First-principles data

When ScGaN2 [R-3m] is calculated with SevenNet-0+D3(BJ) (machine-learned potential), the average volume per atom is 10.4 Å³/atom. We ran PBE+D3(BJ) on In2Ga2AsP3 [R3m] and found that its average volume per atom is 23.7 Å³/atom. When MgGeTi2O6 [R3] (biaxially strained by -1.5% in the (11-20) plane) is calculated with GGA-PBEsol, the average volume per atom is 10.7 Å³/atom. When magnesium monoxide [P4_2/mnm] ([001] axis strained uniaxially by +1%) is calculated with LAK, the average volume per atom is 12.4 Å³/atom. Experimentally, unstrained MgO (Fm-3m) has a volume of 9.35 Å³/atom (300 K, diffraction).